BiScO3 [R3c], -0.5% biaxial strain in the (0001) plane / DFT (PBE) / volume per atom: 14.0 Å³ per atom; vs expt.: unstrained BiScO3 (C2): volume 13.73 Å³/atom (diffraction)